{"formula": "AgIn₄Ni₇", "sg": "#44", "xc": "MACE-MPA-0 (machine-learned potential)", "average volume per atom [A^3/atom]": 14.8}
{"formula": "Na₄NpO₅", "sg": "#87", "xc": "HSE", "calculated band gap [eV]": 4.01}
{"formula": "AuIr₂Zr", "sg": "#123", "xc": "PET-OMAD-S (machine-learned potential)", "lowest ω_opt(Γ) (< 0 if imaginary) [cm-1]": 115.8}
{"formula": "AlNi₂Ta", "sg": "#123", "xc": "r²SCAN", "calculated band gap [eV]": 0.00, "experiment": "AlNi2Ta (Heusler, Fm-3m): band gap = 0 eV (a metal, no gap)"}
{"formula": "Br₅Cs₂OTa", "sg": "#107", "xc": "ωB97X", "calculated band gap [eV]": 8.01}
{"formula": "MoReTe₆Ti", "sg": "#156", "xc": "r2SCAN+rVV10", "average volume per atom [A^3/atom]": 26.3}
{"formula": "I₆MgSn₂", "sg": "#12", "xc": "MS-PBEl", "harmonic mean of the directional hole effective masses [m0]": 1.057}
{"formula": "Cl₆InTl", "sg": "#5", "case": "-1.2% biaxial strain in the (001) plane", "xc": "rev-vdW-DF2", "CBM effective mass [m0]": 0.66}
{"formula": "Hf3Fe4Sn", "sg": "R-3m", "xc": "vdW-DF2", "average volume per atom [A^3/atom]": 16.2}
{"formula": "C₄H₁₂F₂CuN₂₀", "sg": "#104", "xc": "r2SCAN-L", "maximum site-projected spin moment [μ_B]": 0.653}
{"formula": "rock-salt FNa", "case": "+1.6% biaxial strain in the (001) plane", "xc": "PBEsol+D3(BJ)", "harmonic mean of the directional hole effective masses [m0]": 2.312, "strain energy per atom [meV atom⁻¹]": 2.054, "average in-plane stress (tensile positive) [GPa]": 2.033}
{"formula": "CGe", "sg": "#115", "case": "on the lattice of SiC", "xc": "MS2", "average DOS within approximately ±0.2 eV of the Fermi level [states/eV per atom]": 0.273}
{"formula": "NaO₈P₃", "sg": "#12", "case": "-1% uniaxial strain along [001]", "xc": "HSE", "first-shell P bond distance (max.) [Å]": 1.696}
{"formula": "SnGe3S4", "sg": "Pmmm", "xc": "HSE", "calculated band gap [eV]": 0.00, "experiment": "Ge0.75Sn0.25S (Pnma): band gap = 1.4 eV (nanostructure, diffuse reflectance)"}
{"formula": "C6H18I2N2Pd", "sg": "C2/m", "xc": "LDA", "calculated band gap [eV]": 1.53}
{"formula": "BeSeTeZn", "sg": "#156", "xc": "SCAN", "harmonic mean of the directional hole effective masses [m0]": 0.327}
{"formula": "AgCu₃Pd₂", "sg": "#139", "case": "I4/mmm order with 67% unlike pairs", "xc": "GGA-PBEsol", "E_f [eV per atom]": -0.07}
{"formula": "ordered Ti₀.₅Zr₁.₅Si₀.₅Ge₀.₅", "sg": "#187", "xc": "SCAN", "calculated band gap [eV]": 0.00}
{"formula": "AuCoNa₂O₄", "sg": "#6", "case": "at 4 GPa", "xc": "vdW-DF-C09", "maximum site-projected spin moment [μ_B]": 1.487}
{"formula": "Na₂Se₄SiSr", "sg": "#121", "xc": "GGA-PBEsol", "CBM effective mass [m0]": 0.22}
{"formula": "Sc5InN6", "sg": "P4/mmm", "case": "-2% biaxial strain in the (001) plane", "xc": "HSEsol", "calculated Eg (direct) [eV]": 1.043}
{"formula": "Cs₂Cu₂HfTe₄", "sg": "#21", "xc": "r²SCAN", "calculated band gap [eV]": 1.16}
{"formula": "AgCl₆MnSnTl", "sg": "#146", "case": "on the lattice of TlAgMnSnBr6", "xc": "r²SCAN", "remark": "doubtful: the result may have an error that comes from the set-up or the analysis", "threshold energy for strong absorption (10 per micrometer) [eV]": 3.791}
{"formula": "ZnCdSe4", "sg": "P21/c", "xc": "SevenNet-l3i5 (machine-learned potential)", "lowest ω_opt(Γ) (< 0 if imaginary) [cm-1]": 36.80}
{"formula": "MoS₆Ti₂", "case": "nanosheet, on the lattice of W2MoS6", "xc": "GGA-PBEsol", "average DOS within approximately ±0.2 eV of the Fermi level [states/eV per atom]": 0.710}
{"formula": "Ba₂MnO₃", "sg": "#164", "xc": "HSE", "remark": "doubtful: two programs disagree under PBEsol", "calculated band gap [eV]": 2.75}
{"formula": "La3Ru2Ge3", "sg": "C2/m", "case": "+1% biaxial strain in the (010) plane", "xc": "PET-OMAD-S (machine-learned potential)", "strain energy per atom [meV atom⁻¹]": 1.809, "average in-plane stress (tensile positive) [GPa]": 1.277}
{"formula": "ordered Zr₂FePtSb₀.₅As₁.₅", "sg": "#5", "case": "-4.5% biaxial strain in the (100) plane, other dimensions held", "xc": "PET-MAD-S 1.6 (machine-learned potential)", "strain energy per atom [meV atom⁻¹]": 88.82, "average in-plane stress (tensile positive) [GPa]": -18.64}
{"formula": "K₂Se₄SnZn", "sg": "#121", "case": "on the lattice of Tl2ZnSnSe4", "xc": "GGA-PBEsol", "second-order elastic constant C33 [GPa]": 76.24, "second-order elastic constant C44 [GPa]": 12.53, "polycrystalline Poisson's ratio ν (Hill average)": 0.256, "longitudinal acoustic velocity (polycrystalline average) [km s⁻¹]": 3.197, "shear sound speed (polycrystalline) [km s⁻¹]": 1.830, "ΘD (elastic) [K]": 204.1}
{"formula": "Ag2InAsTe4", "sg": "I-4", "xc": "r²SCAN", "CBM effective mass [m0]": 0.30}
{"formula": "Ti3ZrC3", "sg": "Cmcm", "xc": "SOGGA", "average volume per atom [A^3/atom]": 11.9}
{"formula": "CaCuAs", "sg": "P-6m2", "xc": "GGA-PBEsol", "remark": "without LO-TO splitting", "highest-frequency Γ mode without LO–TO splitting [cm-1]": 246}